First-principles data

| Crystal | Symmetry | System | Functional | Electron affinity (EA) [eV] | experimental value |
|---|---|---|---|---|---|
| Sb2S3 | Pnma | two-dimensional (2D) nanosheet, 2L | PBE0@PBE | 3.63 | - |
| LiSiNO | Pca21 | (100) surface, 10.5 Å film | GGA-PBEsol | 2.49 | - |
| CuPt-ordered Al0.5Ga0.5As(11-20) | - | 12.2-Å-thick slab | revPBE+D3(BJ) | 4.00 | - |
| SiGe | P-6m2 | (0001) surface, 6.5 Å film, hydrogen-capped | HSE06@PBE | 3.22 | - |
| MgC2(001) | I4/mmm | 11.3-Å-thick slab | GGA-PBE | 4.36 | - |
| beta-GaSe | P6_3/mmc | two-dimensional (2D) nanosheet, 3L | LDA | 4.48 | GaSe (phase not stated): electron affinity 3.35 eV |
| TiSn2S6 | C2/m | two-dimensional (2D) nanosheet, 1L | AM05 | 5.73 | - |
| ordered Mg0.5Zn0.5O(11-20) | P3m1 | 6.5-Å-thick slab | GGA-PBE | 3.13 | - |
| alpha-cristobalite-like CO2(100) | - | 4.1-Å-thick slab | HSE06@PBE | 2.54 | - |
| Ga2PAs | Pmc21 | (110) surface, 10.3 Å film | RPBE | 3.58 | - |
| wurtzite ZnSe(10-10) | - | 13.8-Å-thick slab | HSE06@PBE | 3.65 | ZnSe (F-43m): electron affinity 4.09 eV (approximate value) |
| α-quartz GeO2(0001) | P3_221 | 11.4-Å-thick slab | GGA-PBE | 4.74 | - |
| zinc-blende ZnS | F-43m | (110) surface, 5.7 Å film | GGA-PBEsol | 3.69 | electron affinity 3.8 eV ((110) face, photoemission ionisation energy minus band gap) |
| GaAl3N4 | Pmn21 | (100) surface, 7.8 Å film | GGA-PBE | 3.23 | - |
| SnSi2Ge3(010) | Imm2 | 18.4 Å thick hydrogen-passivated film | GGA-PBE | 3.79 | - |
| rock salt BaSe(110) | Fm-3m | 14.1-Å-thick slab | PBE+D3 | 2.21 | BaSe (cubic, Fm-3m): electron affinity 0.95 eV (298 K) |